Task: estimate the SevenNet-0 (machine-learned potential) result for V (Pm-3n, no. 223).
Answer: atomic volume 14 Å³/atom
Experimentally, V (Im-3m) has a volume of 13.94 Å³/atom (diffraction).